DFT results

HfZrO4, (010) slab, thickness ≈ 7 Å, indexed as {100} in the underlying tetragonal cell | GGA-PBEsol | calculated Eg^dir 3.547 eV
tetragonal GeO2, (100) surface, 11.1 Å thick layer | GGA-PBEsol | calculated Eg^dir 1.976 eV [observed: bulk GeO2 (rutile, P42/mnm): band gap = 4.68 eV (10 K, optical absorption)]